Calculations on a neutral Sb-site vacancy (V_{Sb}) (site 2 of 3) in In3Al4P4Sb3 [R3m] (42-atom cell) with DFT-LDA yield a density of states within about 0.4 eV of the Fermi level of 0.131 states/eV per atom.

With DFT-LDA, we obtain for neutral Zr on the Y site (Zr_{Y}) in Mg6Y2Zr [P6/mmm] (27-atom cell, from the pure elements) (remark: doubtful: it includes the strain energy of another functional's geometry) a defect formation energy of 0.76 eV.

With DFT (PBEsol), we obtain for Y4CBi2 [Fmmm] a density of states within about 0.4 eV of the Fermi level of 0.695 states/eV per atom.

With HSE06 hybrid DFT, we obtain for a TaNb2Mo3(010) slab [Amm2] (6.4 Å film) a density of states within about 0.2 eV of the Fermi level of 0.886 states/eV per atom.

With r2SCAN meta-GGA, we obtain for the (11-20) surface of BaOsF6 [R-3] (11.2 Å film) a net moment of 0.25 μB per atom.

With HSE06+D3, we obtain for an isolated sheet of ordered Hf0.5Ti0.5S0.5Se1.5 [C2/m] (1 layer) a calculated band gap of 0.64 eV.

With r2SCAN meta-GGA, we obtain for a neutral Pt-site vacancy (V_{Pt}) (site 5 of 5) in ordered Ta0.5Nb0.5Pt7 [P4/mmm] (32-atom cell, from the pure elements) a defect formation energy of 1.41 eV.

Calculations on a KCuH2(110) slab [C2/m] (4.2 Å film) with HSE06 hybrid DFT yield an ionization potential of 4.10 eV.

With DFT-LDA, we obtain for a neutral Cl vacancy (site 1 of 2) in KCaCl3 [Cmcm] (30-atom cell) a net spin moment of the cell of 1 μB and a largest spin moment on one atom of 0.348 μB.

Calculations on Co3Si2 [C2/m] with r2SCAN meta-GGA yield a lattice constant a of 6.468 Å, a lattice constant b of 3.737 Å, a lattice constant c of 4.657 Å, a density of 6.875 g/cm³, a mean distance to the nearest neighbour of 2.267 Å and a mean distance from Si to its 8 nearest neighbours of 2.301 Å.

With r2SCAN meta-GGA, we obtain for a Zr2Ti3Ge4(010) slab [P21/c] (3.4 Å film) a work function of 3.46 eV.

With SOGGA, we obtain for YCuZn [P31m] a density of states within about 0.4 eV of the Fermi level of 0.704 states/eV per atom.

With WC, we obtain for Hf4AlC2Sb [P-6m2] a density of states within about 0.4 eV of the Fermi level of 0.377 states/eV per atom.

With HSE06 hybrid DFT, we obtain for a (10-10) film of Na3Ba3As2Bi (about 7 Å thick (on the ordered crystal's own axes)) a calculated smallest direct gap of 0.553 eV.

Calculations on a Hf4NbZn5(101) slab [P4/mmm] (13.0 Å film) with optB88-vdW yield a calculated band gap of 0.00 eV.

With HSE06 hybrid DFT, we obtain for Fe2PtNi4 [Cm] a density of states within about 0.2 eV of the Fermi level of 0.254 states/eV per atom, a spin polarisation near the Fermi level of -20.14 % and a largest spin moment on one atom of 3.487 μB.

With PBEsol+DMFT, we obtain for Ti2Zn5Sn [Pbam] a largest lasting moment of a d shell in the paramagnet of 0.224 μB and a largest instantaneous moment of a d shell of 1.764 μB.

Calculations on a Hf2GaN(11-20) slab [R-3m] (9.5 Å film) with BLYP yield a work function of 2.68 eV.

Calculations on a thin (101)-oriented layer of BaSr2In3 (about 8 Å thick ({310} on the underlying cubic axes)) with DFT (PBEsol) yield a density of states within about 0.2 eV of the Fermi level of 0.677 states/eV per atom.

Calculations on La8Ag2Al [C2/m] with r2SCAN meta-GGA yield a density of states within about 0.4 eV of the Fermi level of 1.006 states/eV per atom.

Calculations on neutral Ti on the Hf site (Ti_{Hf}) (4-fold site) in Hf2Ti6C5 [Cm] (26-atom cell, from the pure elements) with DFT (PBEsol) yield a defect formation energy of -0.08 eV.

With r2SCAN meta-GGA, we obtain for Ca2Pd6Ga [C2/m] an energy of formation of -0.67 eV per atom.

Calculations on CeIrGe3 [I4mm] with v2-sregTM yield a net moment of 0.18 μB per atom.

With r²SCAN+D3(BJ)-ATM, we obtain for BaZrF6 [Cmme] a volume of 14.9 Å³ per atom. In the lab, it shows a volume of 15.02 Å³/atom (293 K, diffraction).